Computed values

- CsPTeO6 (P312): r2SCAN+rVV10 volume 15.4 Å³/atom
- Tl4CsF5 (Ama2, #40): DFT-PBE volume 25.6 Å³/atom
- Co2KO3 (P21, #4): r2SCAN+U volume 14.0 Å³/atom
- PdCrCl6 (P2/c): r2SCAN+U+rVV10 volume 22.7 Å³/atom
- PbO (Aem2): optB86b-vdW volume 19.0 Å³/atom [experiment: PbO (P4/nmm): volume 19.83 Å³/atom (295 K, diffraction)]
- Cu3MnAs (P4/nmm, #129): r2SCAN+rVV10 volume 13.2 Å³/atom
- alpha-AlF3: DFT-r2SCAN volume 10.8 Å³/atom [experiment: volume 10.92 Å³/atom (diffraction)]
- AlLa3I3 (Pm-3m, #221): DFT-r2SCAN volume 38.1 Å³/atom
- Cr2FeTe4 (C2/m, #12): DFT-r2SCAN volume 24.4 Å³/atom
- RbMnF4 (Pbam): r2SCAN+U volume 15.5 Å³/atom [experiment: RbMnF4 (P21/c): volume 15.33 Å³/atom (293 K, diffraction)]
- OsReDy2B4 (Pmc21, #26): DFT-PBE volume 12.6 Å³/atom
- Sr2YSbO6 (P21/c): r2SCANh volume 13.9 Å³/atom
- Fe5Cu2S8 (P1, #1): DFT-r2SCAN volume 19.2 Å³/atom
- YAlWO6 (P312): DFT-r2SCAN volume 11.8 Å³/atom
- MoPbRa2O6 (I4/m, #87): DFT-r2SCAN volume 16.6 Å³/atom
- InCuRb2I6 (P21/c, #14): r2SCAN+rVV10 volume 37.4 Å³/atom
- Pd3Li10Si2 (Cm, #8): r2SCAN+rVV10 volume 14.2 Å³/atom
- MnVB2 (Amm2, #38): DFT-r2SCAN volume 8.8 Å³/atom
- SiAsH (I-4, #82): r2SCAN+rVV10 volume 17.8 Å³/atom
- W4B2P3 (Pmm2, #25): DFT-PBE volume 12.7 Å³/atom
- IrNiTi2 (Fm-3m, #225): DFT-r2SCAN volume 14.2 Å³/atom
- BaNa4O3 (P3m1, #156): DFT-r2SCAN volume 16.9 Å³/atom
- CoCu2F9 (P-3m1, #164): r2SCAN+U volume 13.2 Å³/atom
- sodalite-type LaB3C3, ISPIN = 1: DFT-PBE volume 8.4 Å³/atom
- CuCs4Cl5 (Amm2, #38): r2SCAN+rVV10 volume 31.8 Å³/atom
- TiW3MoC5 (R3m): DFT-r2SCAN volume 10.2 Å³/atom
- MnAcGe (Pnma, #62): DFT-r2SCAN volume 25.5 Å³/atom
- GdSiI (P-3m1): r2SCAN+rVV10 volume 27.8 Å³/atom
- CrPdKF6 (R-3m, #166): r2SCAN+U volume 15.0 Å³/atom
- Ba2Pt3O8 (R-3m): DFT-PBE volume 15.9 Å³/atom
- FeLiCl3 (Fddd, #70): r2SCAN+rVV10 volume 19.4 Å³/atom
- PbO2 (P42/nmc, #137): optB86b-vdW volume 13.3 Å³/atom [experiment: PbO2 (P42/mnm): volume 13.87 Å³/atom (diffraction)]